{"compound": "SrCoOTe", "space_group": "Cmcm, No. 63", "method": "hybrid DFT (HSE06)", "magnetic moment [μB/atom]": 0.18}
{"compound": "SnSiO4", "space_group": "F222, No. 22", "system": "-2% biaxial strain in the (001) plane", "method": "PBE+D3(BJ)", "remark": "doubtful", "hole mass (harmonic mean over directions) [m_e]": 2.055}
{"compound": "Sn", "space_group": "Pm-3m", "system": "started as R-3m", "method": "MS2", "remark": "doubtful: it includes the strain energy of another functional's geometry", "energy relative to the Pm-3m structure [meV/atom]": -17.66}
{"compound": "Si7C6Ge", "space_group": "R3m", "method": "rev-vdW-DF2", "volume [Å³/atom]": 12.1}
{"compound": "ScLa2InO6", "space_group": "R3, No. 146", "method": "MACE-MPA-0 (machine-learned potential)", "remark": "without LO-TO splitting", "highest zone-center phonon [cm-1]": 602}
{"compound": "Sc2Ge2Te5", "space_group": "P-3m1, No. 164", "system": "-0.5% biaxial strain in the (11-20) plane", "method": "rev-vdW-DF2", "energy relative to the unstrained cell [meV/atom]": 0.408, "mean in-plane stress, positive in tension [GPa]": -0.406}
{"compound": "Sn3Se4Te2", "space_group": "P3m1, No. 156", "method": "optB88-vdW", "density of states within about 0.2 eV of the Fermi level [states/eV per atom]": 0.335}
{"compound": "CoFe", "space_group": "P21/m", "method": "DFT (PBEsol)", "remark": "doubtful", "mean Fermi velocity [10⁵ m/s]": 3.126}
{"compound": "WC-type HfN", "method": "DFT (PBE)", "density of states within about 0.2 eV of the Fermi level [states/eV per atom]": 0.799, "mean Fermi velocity [10⁵ m/s]": 3.315, "energy relative to the rocksalt structure [meV/atom]": 388.8}
{"compound": "La3Ti2N3O4", "space_group": "I-4m2, No. 119", "system": "-2% uniaxial strain along [110]", "method": "MACE-MPA-0 (machine-learned potential)", "volume [Å³/atom]": 13.3}
{"compound": "rock-salt InN", "system": "started as Cmcm", "method": "GFN1-xTB (tight binding)", "volume [Å³/atom]": 14.3, "experimental value": "InN (P63mc): volume = 15.39 Å³/atom (diffraction)"}
{"compound": "Ruddlesden–Popper KLaTiO4", "method": "DFT (PBEsol)", "electron effective mass [m_e]": 0.80}
{"compound": "SnGe", "space_group": "P63/mmc, No. 194", "system": "at 4 GPa", "method": "DFT (PBE)", "remark": "doubtful", "mean Fermi velocity [10⁵ m/s]": 10.61}
{"compound": "Tb5CoBi3", "space_group": "P63/mcm, No. 193", "method": "DFT (PBE)", "volume [Å³/atom]": 27.3}
{"compound": "BiSbTe3", "space_group": "R3m, No. 160", "method": "SevenNet-0+D3(BJ) (machine-learned potential)", "energy relative to the R-3m order with 0% unlike pairs [meV/atom]": 0.405}
{"compound": "InGa3As2Sb2", "space_group": "Amm2, No. 38", "system": "+1.5% biaxial strain in the (010) plane", "method": "PET-OMat-S (machine-learned potential)", "volume [Å³/atom]": 29.0}
{"compound": "Mg2CdZnO4", "space_group": "C2/m, No. 12", "system": "-1% biaxial strain in the (100) plane", "method": "HSE06+D3(BJ)-ATM", "calculated band gap [eV]": 2.48}
{"compound": "BaMgTe2O7", "space_group": "Ama2", "system": "-1.5% uniaxial strain along [100]", "method": "DFT (r2SCAN)", "energy relative to the unstrained cell [meV/atom]": 2.111, "uniaxial stress, positive in tension [GPa]": -3.069}
{"compound": "Co3NiSi8", "space_group": "C2/m, No. 12", "system": "-0.5% uniaxial strain along [010]", "method": "PET-OMAD-S (machine-learned potential)", "energy relative to the unstrained cell [meV/atom]": 0.240, "uniaxial stress, positive in tension [GPa]": -1.168}
{"compound": "InAlN2", "space_group": "P3m1, No. 156", "system": "-2% biaxial strain in the (0001) plane", "method": "DFT (PBE)", "lattice constant a [Å]": 3.280, "lattice constant c [Å]": 16.61, "density [g/cm³]": 5.464, "mean distance to the nearest neighbour [Å]": 1.983, "shortest distance from Al to its first shell of neighbours [Å]": 1.876, "longest distance from Al to its first shell of neighbours [Å]": 1.979}
{"compound": "K2Cr4O9", "space_group": "P42/m", "method": "PBE+U", "formation energy [eV/atom]": -1.93}
{"compound": "Al2PAs", "space_group": "R3m, No. 160", "system": "-0.5% uniaxial strain along [1-100]", "method": "DFT (PBEsol)", "volume [Å³/atom]": 21.6}
{"compound": "LiNbS3", "space_group": "C2/m, No. 12", "system": "at 16 GPa", "method": "PET-OMAD-S (machine-learned potential)", "volume [Å³/atom]": 14.7}
{"compound": "In", "space_group": "Pm-3m, No. 221", "method": "DFT (PBE)", "density of states within about 0.4 eV of the Fermi level [states/eV per atom]": 0.555}
{"compound": "TaWNi6", "space_group": "P-6m2, No. 187", "system": "-1.6% biaxial strain in the (0001) plane", "method": "LAK", "density of states within about 0.2 eV of the Fermi level [states/eV per atom]": 0.449}
{"compound": "TiSSe", "space_group": "P3m1, No. 156", "method": "hybrid DFT (HSE06)", "calculated band gap [eV]": 0.00}
{"compound": "ScTiO3", "space_group": "R-3c, No. 167", "system": "on the lattice of ScYO3", "method": "DFT (PBEsol)", "magnetic moment [μB/atom]": 0.20}
{"compound": "GdAg6In6", "space_group": "C2/m, No. 12", "method": "PBE+U", "largest spin moment on one atom [μB]": 6.990}
{"compound": "WMoN2Br2", "space_group": "P-6m2, No. 187", "method": "MACE-MPA-0 (machine-learned potential)", "formation energy [eV/atom]": 0.19}
{"compound": "B2 ZrRu", "space_group": "Pm-3m, No. 221", "method": "DFT (PBE)", "bulk modulus [GPa]": 183}
{"compound": "Ti2AgIn", "space_group": "P4mm, No. 99", "method": "PET-OMat-S (machine-learned potential)", "volume [Å³/atom]": 18.5}
{"compound": "In3Al2GaP3As3", "space_group": "Cm, No. 8", "system": "-3% uniaxial strain along [001], other dimensions held", "method": "DFT (PBEsol)", "calculated smallest direct gap [eV]": 1.099}